Compound & Symmetry & System & Method & Remark & Result & lab value \\
\hline
Ba4Fe2O7 & P4/mmm & - & r2SCAN+U & - & density 5.96 g/cm³; energy above competing phases 3 meV/atom & - \\
Li2ZnGeS4 & I-4, tetragonal & - & DFT-HSE06 & - & volume 20.2 Å³/atom & Li2ZnGeS4 (Pc): volume = 19.84 Å³/atom (296 K, diffraction) \\
barium platinate & Pnma, orthorhombic & - & DFT-r2SCAN & - & volume 15.5 Å³/atom & - \\
lithium chromium fluoride LiCrF4 & C2, monoclinic & - & r2SCAN+U & - & largest atomic moment 2.35 μB; magnetisation 0.00 T; lead of parallel spins over the best other order -2 meV per magnetic atom & - \\
Cs2Cr2Cl5F & Cc, monoclinic & - & r2SCAN+U+rVV10 & - & calculated least direct gap 1.32 eV & - \\
boron phosphate & C222_1, orthorhombic & - & DFT-HSE06 & - & energy of formation -2.40 eV/atom & - \\
Na2U3F12 & P3 & - & DFT-PBEsol & the magnetic order is undecided & largest atomic moment 2.22 μB; magnetisation 0.39 T; size of the spin polarisation at Fermi level 100 %; lead of parallel spins over the best other order 1 meV per magnetic atom & - \\
Fe-Co-Ir compound Fe2CoIr & Fm-3m, cubic & - & DFT-PBE & - & net moment 2.15 μB/atom & - \\
MnB2O4 & I-4, tetragonal & - & r2SCAN+U & - & bulk modulus 184 GPa; shear modulus 94 GPa; Young's modulus 241 GPa & - \\
thallium copper niobium sulfide Tl2CuNbS4 & Fddd, orthorhombic & - & r2SCAN+rVV10 & the crystal is unstable & energy given off on taking up O2 5.14 eV per molecule & - \\
potassium beryllium hydride KBe2H5 & C2, monoclinic & - & a fit to the RPA's screening (on r2SCAN's bands) & - & inverse range of the screening 1.22 Å⁻¹ & - \\
potassium barium iron oxide KBaFeO2 & P4/nmm, tetragonal & - & DFT-r2SCAN & - & density 4.28 g/cm³; energy above competing phases 158 meV/atom; cohesive energy 4.35 eV/atom; states at Fermi level 0.05 per eV per atom & - \\
Li3CoH6 & R-3 & no spin & DFT-r2SCAN & - & volume 7.5 Å³/atom & - \\
yttrium cobalt telluride YCoTe & F-43m, cubic & - & DFT-r2SCAN & - & net moment 0.00 μB/atom & - \\
EuBeSiO4 & I-4, tetragonal & - & DFT-r2SCAN & - & energy of formation -3.14 eV/atom & - \\
LaVOSe2 & C2/m, monoclinic & - & DFT-r2SCAN & - & net moment 0.00 μB/atom & - \\
C2HN3 & Cmc2_1, orthorhombic & - & DFT-r2SCAN & - & energy of formation 0.25 eV/atom & - \\
BaAl4Te7 & Pmn21 & - & r2SCAN+rVV10 & - & volume 33.3 Å³/atom & - \\
TeO2 & P41212 & - & DFT-r2SCAN & - & density 5.04 g/cm³; energy above competing phases 82 meV/atom; cohesive energy 3.62 eV/atom & TeO2 (paratellurite, P41212): density = 5.99 g/cm³ (298 K) \\
lithium iron tungsten chloride LiFeW3Cl12 & P312, trigonal & element: W & PBEsol+U+V (U and V by linear response) & - & largest moment of an atom by PBEsol+U+V 3.59 μB & - \\
Ho-Pt-Bi compound HoPtBi & F-43m, cubic & - & DFT-PBE & - & density 12.44 g/cm³; energy above competing phases -165 meV/atom; states at Fermi level 0.04 per eV per atom & - \\
dibarium ferrite & Cm, monoclinic & - & DFT-r2SCAN & - & energy of formation -2.32 eV/atom & - \\
rubidium cobalt telluride RbCoTe2 & P-1, triclinic & - & r2SCAN+rVV10 & - & net moment 0.00 μB/atom & - \\
uranium iron ruthenium silicide UFeRuSi2 & P4/nmm, tetragonal & - & DFT-r2SCAN & - & net moment 0.00 μB/atom & - \\
Rb4Cu4Br8Cl3 & Cmmm, orthorhombic & - & r2SCAN+rVV10 & - & net moment 0.02 μB/atom & - \\
1T-Lu2CCl2 & P-3m1 & - & r2SCAN+rVV10 & - & calculated excess of a free layer's least direct gap over its band gap 0.14 eV; depth of a free layer's highest filled level below the vacuum's 5.85 eV; step in the vacuum level across a free layer 0.00 eV; calculated excess of a free layer's band gap over the crystal's 0.08 eV; net moment of a free layer 0 μB per nm² & - \\
Th2TeI2 & R-3m, rhombohedral & - & DFT-PBE & - & net moment 0.00 μB/atom & - \\
Ni21Ge2B6 & Fm-3m, cubic & - & DFT-r2SCAN & - & calculated band gap 0.00 eV & - \\
AgBaSeF & P4/nmm, tetragonal & - & DFT-r2SCAN & - & energy of formation -2.28 eV/atom & - \\
thallium silver sulfide TlAgS2 & Pmc2_1, orthorhombic & - & DFT-HSE06 & - & volume 25.8 Å³/atom & - \\
thallium copper oxide Tl2Cu3O4 & I4/mmm, tetragonal & - & rev-vdW-DF2 & - & energy of formation -0.61 eV/atom & - \\
sodium selenate & I-42d, tetragonal & - & DFT-PBE & - & density 2.77 g/cm³; energy above competing phases 19 meV/atom; cohesive energy 3.81 eV/atom & Na2SeO4 (orthorhombic, Fddd): density = 3.213 g/cm³ (290.55 K) \\